Computed values

[r2SCAN] Al₂Ni₂PtCu in Amm2, #38, -0.8% [001] uniaxial strain: volume per atom = 12.4 Å³ per atom
[r2SCAN] Ni₃Ta₂ in P4/nmm, #129: volume per atom = 13.5 Å³ per atom
[PBEsol] Ga₃ZnNi₄La₂ in P-4m2, #115, -1.2% [110] uniaxial strain: volume per atom = 16.9 Å³ per atom
[EAM (force field)] CoPd4Ni2Cu in P4mm, -1% biaxial strain in the (001) plane: volume per atom = 13.2 Å³ per atom
[r2SCAN] RuAsS in P2₁, #4: volume per atom = 16.3 Å³ per atom
[r2SCAN] Pr₂O₂S in P-3m1, #164: volume per atom = 18.5 Å³ per atom
[PBEsol] Cd₄SnSe₄Te in R3m, #160, (0001)-plane biaxial strain: +0.8%: volume per atom = 24.1 Å³ per atom
[PBEsol] ZnCdMg₂Te₄ in Cm, #8, -0.5% [001] uniaxial strain: volume per atom = 32.1 Å³ per atom
[HSE06] Mg₂Ge₂BiSb₃ in C2, #5: volume per atom = 32.0 Å³ per atom
[r2SCAN+D3(BJ)] C20H10N2 in P-1: volume per atom = 9.9 Å³ per atom; vs experiment: volume = 10.24 Å³/atom (100 K, diffraction)
[PET-OMat-S (machine-learned potential)] Al₆Au₆Ti in Immm, #71: volume per atom = 17.8 Å³ per atom
[PET-OMat-S (machine-learned potential)] Mg₃CdS₃Te in R3m, #160: volume per atom = 26.3 Å³ per atom